DFT results

## L12 trititanium aluminide
r²SCAN results
largest atomic moment: 0.45 μB
magnetisation: 0.00 T
size of the spin polarisation at Fermi level: 0.00 %
lead of parallel spins over the best other order: -4.9 meV per magnetic atom

## V<sub>3</sub>PdSb<sub>4</sub> in Cmcm, No. 63
r²SCAN results
largest atomic moment: 2.16 μB
magnetisation: 0.00 T
size of the spin polarisation at Fermi level: 0.00 %
lead of parallel spins over the best other order: -194 meV per magnetic atom

## PbMnZrO<sub>5</sub> in P3, No. 143
r2SCAN+U+rVV10 results
remark: the magnetic order is undecided
largest atomic moment: 2.67 μB
magnetisation: 0.34 T
lead of parallel spins over the best other order: 0.0 meV per magnetic atom

## manganese dioxide in P-31m, No. 162
r2SCAN+U results
largest atomic moment: 2.58 μB
magnetisation: 0.00 T
lead of parallel spins over the best other order: -29.1 meV per magnetic atom
measured: MnO2 (rutile, P42/mnm): ordered moment = 2.34 μB (for Mn, neutron scattering)

## KNa<sub>2</sub>NiO<sub>2</sub> in I4/mmm, No. 139
r²SCAN results
remark: the magnetic order is undecided
largest atomic moment: 0.80 μB
magnetisation: 0.00 T
lead of parallel spins over the best other order: 0.0 meV per magnetic atom

## L10 NiPd
PBEsol results
largest atomic moment: 0.80 μB
magnetisation: 0.50 T
size of the spin polarisation at Fermi level: 78 %
lead of parallel spins over the best other order: 59 meV per magnetic atom

## Co<sub>2</sub>TaAl in Fm-3m, No. 225
PBEsol results
largest atomic moment: 0.99 μB
magnetisation: 0.45 T
size of the spin polarisation at Fermi level: 40 %
lead of parallel spins over the best other order: 55 meV per magnetic atom
measured: ordered moment = 0.75 μB (for Co), saturation moment per atom = 0.375 μB (L2_1)

## Hf<sub>3</sub>Mn<sub>2</sub>GaN in Fd-3m, No. 227
PBEsol results
remark: the magnetic order is undecided
largest atomic moment: 1.49 μB
magnetisation: 0.29 T
size of the spin polarisation at Fermi level: 28 %
lead of parallel spins over the best other order: 4 meV per magnetic atom